With DFT (PBEsol), we obtain for Pb3Sn3S5Se (space group Cm, #8) (-3% isotropic strain within the (001) plane) a volume of 24.5 Å³ per atom. With PBE+D3(BJ), we obtain for B2NP (space group Cmm2, #35) (at 6 gigapascals) a volume of 10.9 Å³ per atom. Calculations on LiNa2CuSe2 (space group P-6m2, #187) (-0.5% isotropic strain within the (0001) plane) with DFT (r2SCAN) yield a volume of 19.8 Å³ per atom. Calculations on WMoSe4 (space group P-6m2, #187) (-0.8% isotropic strain within the (0001) plane) with GFN1-xTB (tight binding) yield a volume of 19.1 Å³ per atom. With DFT (PBEsol), we obtain for YP2 (space group P6/mmm, #191) a volume of 18.1 Å³ per atom. With SevenNet-l3i5 (machine-learned potential), we obtain for Ni2CsSe2 (space group I4/mmm) (remark: doubtful: it relaxed to a cell whose proportions differ from the given one's by over 8%) a volume of 23.1 Å³ per atom. With DFT (PBEsol), we obtain for Si2CO6 (space group C222, #21) (at 7.5 gigapascals) a volume of 11.1 Å³ per atom. Calculations on SnGeO4 (space group P-3m1, #164) (+1% isotropic strain within the (0001) plane) with DFT-LDA yield a volume of 12.1 Å³ per atom. With DFT (PBEsol), we obtain for CaGe (space group Cmcm, #63) a volume of 24.0 Å³ per atom. With PET-OMAD-S (machine-learned potential), we obtain for Si3As4 (space group I-43d, #220) a volume of 20.3 Å³ per atom. With SevenNet-0 (machine-learned potential), we obtain for Co3Ir (space group Pmm2) a volume of 11.7 Å³ per atom. Calculations on LiFeNbO4 (space group P4322, #95) with PBE+U yield a volume of 11.8 Å³ per atom. Calculations on TlCu3O2 (space group R-3m, #166) with DFT (PBEsol) yield a volume of 16.4 Å³ per atom. Calculations on K2PtF6 (space group P-3m1) with SevenNet-0 (machine-learned potential) yield a volume of 15.9 Å³ per atom. In experiments on K2PtF6 (P-3m1), the volume is 14.81 Å³/atom (diffraction). Calculations on Cu with RPBE yield a volume of 12.4 Å³ per atom. As measured, it has a volume of 11.81 Å³/atom (diffraction). With EAM (force field), we obtain for Mo2Fe (space group Fmmm, #69) (+1% strain applied along the [001] axis) a volume of 14.5 Å³ per atom.